DFT results

Q: What does PBEsol give for monoclinic In6S2Te7 (C2/m)?
A: The calculated energy band gap is 0.00 eV.

Task: estimate the r2SCAN+D3(BJ) result for trigonal NbVI6 (P-31m) (-1.5% uniaxial strain along [11-20]).
Answer: unit cell dimension c 6.529 Å, density ρ 5.261 g cm⁻³, avg. NN distance rNN 2.798 Å, minimum distance from Nb to its nearest neighbors 2.790 Å, distance from niobium to the furthest atom in its first coordination sphere 2.801 Å and ⟨ε⊥⟩ 0.295 %

In the lab, USi2 (I41/amd) shows a volume of 18.14 Å³/atom (diffraction).
Q: What does r2SCAN give for hexagonal USi2 (P6/mmm) (remark: doubtful: the cell's symmetry or starting geometry may have kept it from a lower structure)?
A: The atomic volume is 16.2 Å³ per atom.

Task: estimate the PBEsol result for tetragonal LaMn2Al5 (I4/mmm).
Answer: magnetic moment 0.00 μB per atom